Formula; Space group; Case; Method; Remark; Result; observed
InCuAg; I4/mmm, No. 139; -; PBEsol; -; cell volume per atom 17 Å³/atom; -
hexagonal InNi3; -; -; HSEsol; -; "N(E) within ~0.2 eV of EF 0.341 states/eV per atom; spin polarisation near the Fermi level -12.49 %; largest atomic spin magnetic moment 0.568 μB"; -
Cu3Cd3TeS3Se2; Cm, No. 8; -; PBEsol; -; N(E) within ~0.4 eV of EF 0.504 states/eV per atom; -
Sn3Cl2Br4; P-3m1, No. 164; -; TASK; -; "mh* (harmonic average over directions) 1.857 m0; median optical transition energy E_med 6.486 eV"; -
NbTa2TiO8; C222, No. 21; -; TPSS; -; N(E) within ~0.4 eV of EF 0.384 states/eV per atom; -
AuAg2SbTe4; I-42m, No. 121; -; MACE-MPA-0 (machine-learned potential); -; ΔHf -0.1 eV/atom; -
C5FeO5; C2/c, No. 15; -; MN12-SX; -; calculated lowest direct band-gap energy E_dir 4.831 eV; -
monoclinic BiSrO3; -; +3% (010) biaxial strain; r²SCAN; -; "a-axis length 6.136 Å; b-axis lattice constant 5.977 Å; c lattice constant 10.69 Å; ρ_calc 7.120 g/cm3; mean NN distance 2.239 Å; shortest bond length from Bi to its first coordination sphere 2.131 Å"; BiSrO3 (P21/c): a = 5.948 Å (diffraction refinement in P21/n, on the paper's own axes)
SrCu2O2; I41/amd; -; GW (G0W0@r²SCAN); -; calculated lowest direct band-gap energy E_dir 2.522 eV; band gap = 3.2 eV (p-type)
Sc2Sr3O6; I4/mmm, No. 139; -; rigid-ion Morse (force field); -; "Voigt–Reuss–Hill shear modulus 45.42 GPa; polycrystalline Young's modulus (Hill) 119.2 GPa; C11 188.5 GPa; C12 127.3 GPa; C13 46.43 GPa; C33 159.6 GPa"; -
Ni2FeCa4C5; C2/m, No. 12; -1.5% (001) biaxial strain; HSE06; "not the ground state; doubtful: the run may have ended in a false, metastable or unconverged electronic or spin state"; magnetization M 0.2 μ_B/atom; -
NaLiNb2Te4; P-3m1; on the lattice of NaLiNb2Se4; r²SCAN; -; bulk modulus B0 133 GPa; -